At the DFT-LDA level, AlB2-type MgB₂ in P6/mmm, hexagonal (at 5 GPa) shows an electronic density of states near the Fermi level (within about 0.2 eV) of 0.227 states/eV per atom, a ⟨v_F⟩ of 8.498 10⁵ m/s, a Drude plasma energy ħω_p averaged over directions of 7.316 eV, a Drude ħω_p (ab-plane component) of 7.425 eV, an intraband plasma energy for polarisation parallel to the c axis of 7.092 eV and an orientation-averaged ρλ product of 8.565 10⁻¹⁶ Ω m². Experiment gives MgB2 (P6/mmm) a plasma energy of 6.3 eV (roughly, along c, from the spectral weight below 1.7 eV, at room temperature, by ellipsometry and reflectivity, on a single crystal). Experiment gives MgB2 (P6/mmm) at ambient pressure a plasma energy of 6.3 eV (in the basal plane, 295 K, ellipsometry and reflectivity). According to DFT (PBE), Zr₂HfC in P6₃/mmc, hexagonal (on the lattice of Zr2RuC) has an electronic density of states near the Fermi level (within about 0.2 eV) of 0.393 states/eV per atom. According to DFT (PBEsol), rock-salt ZrC in Fm3̄m, cubic has an electronic density of states near the Fermi level (within about 0.2 eV) of 0.154 states/eV per atom, a ⟨v_F⟩ of 5.585 10⁵ m/s, a Drude plasma energy ħω_p averaged over directions of 3.211 eV and an orientation-averaged ρλ product of 30.50 10⁻¹⁶ Ω m². At the AM05 level, TaCo₂Al in P4/mmm, tetragonal shows an electronic density of states near the Fermi level (within about 0.2 eV) of 0.709 states/eV per atom and a ⟨v_F⟩ of 3.737 10⁵ m/s. At the DFT (PBEsol) level, hcp Y shows an electronic density of states near the Fermi level (within about 0.2 eV) of 1.942 states/eV per atom, a modulus of rigidity (Hill average) of 27.16 GPa, an E_Hill of 67.17 GPa, an elastic stiffness coefficient c11 of 77.02 GPa, an elastic stiffness coefficient c12 of 24.37 GPa and an elastic stiffness coefficient c13 of 23.71 GPa. As measured, it has a shear modulus of 25.4 GPa (low reliability), a Young's modulus of 63.2 GPa (single crystal, Hill average of measured single-crystal constants), a C11 of 77.9 GPa (hexagonal, single crystal, 298 K, adiabatic), a C12 of 28.5 GPa (hcp, single crystal, 350 K) and a C13 of 21 GPa (hcp, single crystal, 350 K). According to DFT (PBE), NiCuAl₂ in P4/mmm, tetragonal has an electronic density of states near the Fermi level (within about 0.2 eV) of 0.228 states/eV per atom and a ⟨v_F⟩ of 9.219 10⁵ m/s. According to DFT (PBEsol), HfVCSi in P4/mmm has an electronic density of states near the Fermi level (within about 0.2 eV) of 0.652 states/eV per atom, a ⟨v_F⟩ of 3.100 10⁵ m/s, a modulus of rigidity (Hill average) of 84.86 GPa, an E_Hill of 216.9 GPa, an elastic stiffness coefficient c11 of 255.2 GPa and an elastic stiffness coefficient c12 of 136.1 GPa. According to r2SCAN meta-GGA, δ-AuSn (+1% biaxial strain in the (11-20) plane) has an electronic density of states near the Fermi level (within about 0.2 eV) of 0.310 states/eV per atom, a ⟨v_F⟩ of 11.81 10⁵ m/s, a strain energy per atom of 1.112 meV/atom and a mean biaxial stress (tension positive) of 0.783 GPa. At the DFT-LDA level, RuWMo₂ in Fm3̄m, cubic shows an electronic density of states near the Fermi level (within about 0.2 eV) of 1.254 states/eV per atom and a ⟨v_F⟩ of 3.987 10⁵ m/s. According to r2SCAN meta-GGA, HfTi₂C₂N in P3̄m1, trigonal has an electronic density of states near the Fermi level (within about 0.2 eV) of 0.222 states/eV per atom. According to DFT-LDA, ZnSe in P6₃/mmc, hexagonal (remark: doubtful) has an electronic density of states near the Fermi level (within about 0.2 eV) of 0.113 states/eV per atom. At the optB86b-vdW level, L12 PdCu₃ in Pm3̄m, cubic (+1.6% biaxial strain in the (001) plane) shows an electronic density of states near the Fermi level (within about 0.2 eV) of 0.371 states/eV per atom, a strain energy per atom of 2.688 meV/atom and a mean biaxial stress (tension positive) of 2.040 GPa.